At the DFT (r2SCAN) level, Y2InCu3O6 (C2/m) (P = 8 GPa) shows an average volume per atom of 14.0 Å3/atom. At the DFT-PBEsol level, TaSiAs (P4/nmm) shows an intrinsic resistivity at 300 K of 37.5 μΩ·cm. In experiments on TaSiAs (P4/nmm), the resistivity is 398 μΩ cm (nanostructure, 725 nm, 300 K, four-terminal resistance).